{"formula": "hexagonal Cd3Au2Y3", "sg": "P-62m", "xc": "r²SCAN", "theoretical band gap [eV]": 0.00}
{"formula": "Ca2Sb2O7", "sg": "P21", "xc": "PBEsol", "ΔH_f [eV atom⁻¹]": -2.11}
{"formula": "orthorhombic Cu3CoFe4B4", "sg": "Amm2", "xc": "PBEsol+DMFT", "maximum PM-phase persistent d-shell moment [Bohr magnetons]": 1.310, "maximum equal-time d-shell moment [Bohr magnetons]": 2.093, "quasiparticle mass renormalization": 2.615}
{"formula": "tetragonal MnSn2 (manganese distannide)", "sg": "I4/mcm", "xc": "HSE06", "mean density of states in a window of roughly ±0.4 eV centred on E_F [states/eV per atom]": 0.458, "degree of spin polarisation around E_F [%]": -33.87, "max. atomic spin moment m_s [Bohr magnetons]": 3.559, "lab value": "ordered moment = 2.36 μB (CuAl2 (C16) type, for Mn, 77 K, neutron diffraction)"}
{"formula": "tetragonal Pt3Fe", "sg": "I4/mmm", "case": "-1.5% biaxial strain parallel to (001)", "xc": "r2SCAN+rVV10", "mean atomic volume [Å3/atom]": 14.4, "lab value": "unstrained Pt3Fe (Pm-3m): volume = 14.42 Å³/atom (diffraction)"}
{"formula": "rhombohedral Cu7W6", "sg": "R-3m", "case": "+1% [1-100] uniaxial strain", "xc": "r²SCAN", "mean atomic volume [Å3/atom]": 13.3}
{"formula": "trigonal Al2B6N5P3", "sg": "P3m1", "case": "+2% [1-100] uniaxial strain", "xc": "TM", "strong optical absorption onset E_onset at 10 μm⁻¹ [eV]": 3.325, "optical reflectivity at a wavelength of 589 nm [%]": 23.49, "RI at 589 nm": 2.881, "optical constant k at λ = 589 nm": 0.037, "RI at 193 nm": 3.033, "optical constant k at λ = 193 nm": 1.636}
{"formula": "orthorhombic Pb3GeS2Se2", "sg": "Cmmm", "xc": "HSE12", "theoretical smallest valence-to-conduction band gap at the same k-point [eV]": 0.648, "50th-percentile optical transition energy [eV]": 3.128}
{"formula": "InI3", "case": "sheet", "xc": "HSEsol", "electron affinity [eV]": 4.30}
{"formula": "tetragonal Al8W", "sg": "I4/mmm", "case": "-1% biaxial strain parallel to (001)", "xc": "r²SCAN", "mean density of states in a window of roughly ±0.2 eV centred on E_F [states/eV per atom]": 0.466, "E_strain [meV per atom]": 1.965, "average in-plane stress (σ_xx + σ_yy)/2 (tensile > 0) [GPa]": -1.994}
{"formula": "monoclinic Sn4Ge4SeSTe6", "sg": "Pm", "case": "-2% biaxial strain parallel to (001)", "xc": "PBE0", "remark": "doubtful", "theoretical smallest valence-to-conduction band gap at the same k-point [eV]": 0.897}
{"formula": "Mg4La4Zn3CdIn4", "sg": "P-43m", "xc": "PBEsol", "mean atomic volume [Å3/atom]": 24.1}
{"formula": "cubic Co4RuNb", "sg": "F-43m", "xc": "r²SCAN", "mean density of states in a window of roughly ±0.2 eV centred on E_F [states/eV per atom]": 0.841, "degree of spin polarisation around E_F [%]": -36.30, "max. atomic spin moment m_s [Bohr magnetons]": 1.808}
{"formula": "orthorhombic Zn3N2 (zinc nitride)", "sg": "Fmmm", "case": "-2.4% [001] uniaxial strain", "xc": "PET-MAD-S 1.6 (machine-learned potential)", "mean atomic volume [Å3/atom]": 11.4}
{"formula": "Ga4Al3InAs6Bi2", "sg": "Cm", "xc": "PET-OMAD-S (machine-learned potential)", "G_H [GPa]": 28.57, "E_Hill [GPa]": 73.10, "VRH Poisson's ratio": 0.279, "longitudinal wave velocity of the polycrystalline aggregate [km s⁻¹]": 4.135, "speed of sound (shear waves, polycrystal) [km s⁻¹]": 2.288, "Debye temperature from elastic constants [K]": 257.8}
{"formula": "trigonal CdMgSe2", "sg": "P3m1", "xc": "LDA", "ΔH_f [eV atom⁻¹]": -0.88}